DFT results

Compound	Symmetry	System	Functional	Remark	Calculated minimum direct band gap [eV]	lab value
rock-salt LiCl	Fm-3m	-	GW (G₀W₀@PBE)	-	9.170	band gap 9.5 eV (rock-salt, approximate)
luzonite Ga0.75Al0.25As	P-43m, no. 215	+2.4% biaxial strain parallel to (001)	HSE06+D3(BJ)-ATM	-	1.263	Ga0.75Al0.25As (alloy, F-43m): band gap 1.81 eV (film, 300 K, direct, reflectivity)
NaLaSn2O6	P4/mmm	-	DFT-PBE	-	2.292	-
ordered Hf0.5Zr0.5S1.5Se0.5	P3m1, no. 156	-	DFT (LDA)	-	1.142	-
ordered In0.5Ga0.25Al0.25Sb0.25As0.75	Pmm2, no. 25	-	LAK	-	0.982	-
ordered Zn0.5Hg0.5S0.5Se0.5	P3m1, no. 156	external pressure of 1 GPa	HSE06@PBE	-	1.230	-
Cs4 Pd1 Pt1	R-3m, no. 166	-	DFT-PBEsol	-	0.973	-
cubic cobaltosic oxide	-	-	DFT-PBEsol	-	0.168	-
SnSi4C5	P3m1	+1% biaxial strain in the (11-20) plane	B3LYP	-	3.774	-
hexagonal boron nitride	-	+3.6% uniaxial deformation along [1-100], cell otherwise fixed	LDA (VWN)	-	3.230	BN (hexagonal (layered), P63/mmc): smallest direct gap 6.42 eV (film, 300 K, photocurrent excitation spectroscopy)
Al4SbAs2P	P-42m	on the lattice of Ga4SbAs2P	mBJ	-	1.319	-
Cd2 S1 Se2 Zn1	Cm, no. 8	-1% biaxial strain parallel to (100)	HSE06@PBE	doubtful: the k-mesh, or the interpolation on it, may be too coarse	1.638	-